Calculated properties

- Ga$_{2}$S$_{2}$Te (I4$_{1}$md): DD-RSH-CAM calculated largest E$_{g}$ near the Fermi energy 3.588 eV, calculated E$_{gap}$ (HOMO-LUMO) 3.588 eV
- tetragonal perovskite NbO$_{3}$Sr(100) slab (I4/mcm), 8.5 Å thick film: PBEsol E$_{vac}$ − E$_{F}$ 2.83 eV
- OS$_{2}$Sb$_{2}$(100) slab (Cmc2$_{1}$), 3.9 Å thick film: rVV10 (remark: doubtful: the cells may differ in a second way, such as a distortion that only some of them made, so their differences needn't come from the stated change) electron affinity χ 4.22 eV
- AgTi$_{4}$Zn, slab cut parallel to the (110) plane, ~8 Å thick, outermost Ag replaced by Au: HSE06 calculated band gap 0.00 eV
- Au$_{14}$InPd (Amm2), neutral missing gold atom (VAu) (site 6 of 7), pure-element reservoirs, 32-atom supercell: LDA (remark: doubtful: it includes the strain energy of another functional's geometry) formation enthalpy 1.49 eV
- Hf$_{5}$N$_{6}$Y (C2/m), neutral missing hafnium atom (VHf) (site 1 of 3), 36-atom supercell: HSE06 near-Fermi-level density of states (DOS, window half-width ≈ 0.4 eV) 0.175 states/eV per atom
- Ni2Cu7 (P-31m), (10-10) surface, 7.5 Å film: HSE06 (remark: doubtful: it includes the strain energy of another functional's geometry) surface formation energy 1.79 J m-2
- CuGa$_{4}$Pt(101) slab (P4/mmm), 6.7 Å thick film: r²SCAN (remark: doubtful) E$_{vac}$ − E$_{F}$ 4.37 eV
- BiSn$_{4}$Te$_{5}$(110) slab (I4/m), 7.0 Å thick film: BEEF-vdW near-Fermi-level density of states (DOS, window half-width ≈ 0.2 eV) 0.416 states/eV per atom
- SrY$_{3}$Zn$_{4}$ (P4/mmm), substitutional lanthanum impurity at the strontium site (LaSr), 1 out of 4: HISS near-Fermi-level density of states (DOS, window half-width ≈ 0.4 eV) 0.579 states/eV per atom
- AgCNO (P2$_{1}$/m): r2SCAN+D3(BJ) V/N 14.1 Å³/atom; vs measured: volume 14.89 Å³/atom (diffraction)
- PbSi2C3 (P3m1), neutral C vacancy (site 3 of 6), 36-atom cell: PBEsol (remark: doubtful: the moment doesn't fit the electron count, so bands are partly filled on this k-mesh) total spin magnetic moment of the cell 1.068 μB, maximum local spin moment 0.119 μB
- AuBa$_{2}$N(11$\bar{2}$0) slab (R3m), 7.9 Å thick film: SevenNet-l3i5 (machine-learned potential) surface formation energy 0.26 J m-2
- Ge$_{2}$NiSr(100) slab (Cmmm), 4.1 Å thick film: HSEsol near-Fermi-level density of states (DOS, window half-width ≈ 0.2 eV) 0.361 states/eV per atom
- C15 Co$_{2}$Yb, substitutional titanium impurity at the ytterbium site (TiYb), Ti doping level: 25%: LDA near-Fermi-level density of states (DOS, window half-width ≈ 0.4 eV) 2.903 states/eV per atom, spin polarisation near the Fermi level -25.18 %, total spin magnetic moment of the cell 3.593 μB, maximum local spin moment 0.524 μB
- GeBi4STe6 (P-3m1), Sb substituting for Bi (next to 6 Te), 1 in 12: r2SCAN+rVV10 substitutional energy 0.30 eV